Computed values

Q: What does r²SCAN give for monoclinic FeNbO4 [P2/c]?
A: The largest atomic moment is 3.87 μB and the magnetisation is 0.00 T.

Task: estimate the r²SCAN+rVV10 result for VBr2 (vanadium bromide) [P-3m1].
Answer: volume 25 Å³ per atom

Q: What does r²SCANh give for CsFe2TeSe2 [Cmcm]?
A: The largest atomic moment is 3.42 μB, the magnetisation is 0.00 T and the lead of parallel spins over the best other order is -356 meV per magnetic atom.

Task: estimate the vdW-DF-cx result for AgNbCl6 (silver niobium chloride) [P312].
Answer: net magnetic moment 0.0 μB per atom

Q: What does r²SCAN+U give for MnF3 (manganese fluoride) [P2_1/c]?
A: The calculated band gap is 0.5 eV.

Q: What does HSE give for RbBF4 [P4_2/nmc]?
A: The calculated least direct gap is 10.09 eV.

Task: estimate the r²SCAN result for Cs2MgVF6 [Fm-3m].
Answer: volume 15 Å³ per atom

Task: estimate the r²SCAN result for CsCoAuAs [P4/nmm].
Answer: volume 25 Å³ per atom

Q: What does GGA-PBE give for Li9Mn2N8 [Pmm2]?
A: The formation energy is -0.4 eV per atom.

Task: estimate the GGA-PBE result for the Na-Ca-Pb-Bi compound Na2Ca8Pb3Bi2 [I4/mmm].
Answer: net magnetic moment 0.0 μB per atom

Q: What does r²SCANh give for SiS2 [F222]?
A: The volume is 26 Å³ per atom.
Measurements on SiS2 (I-42d) find a volume of 21.34 Å³/atom (diffraction).

Task: estimate the AFQMC on cohesion (with the RPA's size correction) result for Ca3C3S [Cm].
Answer: cohesive energy by AFQMC 5.21 eV per atom and share of the cohesive energy that comes from correlation 32 %

Q: What does r²SCAN+U give for CdFeF5 (cadmium iron fluoride) [Immm]?
A: The calculated least direct gap is 3.44 eV.

Task: estimate the r²SCAN+U result for MnSn2O6 [P-421m].
Answer: density 6.43 g/cm³ and energy above competing phases 44 meV/atom

Task: estimate the DD-RSH-CAM with spin-orbit coupling result for wurtzite ZnS.
Answer: calculated excess of the least direct gap over the band gap by DD-RSH-CAM 0.00 eV

Q: What does GGA-PBE give for FeSnTe2 [P-1]?
A: The net magnetic moment is 0.0 μB per atom.

Task: estimate the r²SCAN+rVV10 result for FeTlAs (iron thallium arsenide) [Pmm2].
Answer: formation energy 0.0 eV per atom

Q: What does r²SCAN+rVV10 give for Li2TiCl6 (lithium titanium chloride) [R-3]?
A: The formation energy is -2.0 eV per atom.

Q: What does GGA-PBE give for Ni2AlSi (nickel aluminum silicide) [P2_1]?
A: The density is 6.05 g/cm³, the energy above competing phases is 4 meV/atom, the cohesive energy is 4.95 eV/atom and the states at Fermi level is 0.39 per eV per atom.

Task: estimate the r²SCAN result for Sr2Ru2O7 (strontium ruthenium oxide) [Fd-3m].
Answer: largest atomic moment 1.39 μB, magnetisation 0.00 T, size of the spin polarisation at Fermi level 0.0 % and lead of parallel spins over the best other order -91 meV per magnetic atom

Q: What does r²SCAN give for BiTeCl [P6_3mc]?
A: The electronic permittivity by r2SCAN is 8.31.

Task: estimate the r²SCAN result for YUSe5 (yttrium uranium selenide) [Pmmn] (remark: the magnetic order is undecided).
Answer: largest atomic moment 1.91 μB, magnetisation 0.14 T, size of the spin polarisation at Fermi level 34 % and lead of parallel spins over the best other order 2 meV per magnetic atom

Q: What does r²SCAN give for the Gd-Ru-Ir compound Gd2Ru3Ir [P6_3/mmc]?
A: The density is 12.51 g/cm³, the energy above competing phases is -16 meV/atom, the cohesive energy is 6.09 eV/atom and the states at Fermi level is 0.98 per eV per atom.

Task: estimate the an independent-particle absorption spectrum (r²SCAN, shifted to HSE06's gap) result for ilmenite-type CuVO3 [R-3] (gap: HSE06, wavelength: 589, thickness: 500).
Answer: calculated height of the onset of absorption above the band gap 0.03 eV, spread of the onset of absorption between polarisations 0.06 eV, absorption coefficient at 589 nm 72.30 per μm, limiting solar efficiency of a film 500 nm thick 31.1 %, refractive index at 589 nm 3.97 and birefringence at 589 nm 0.321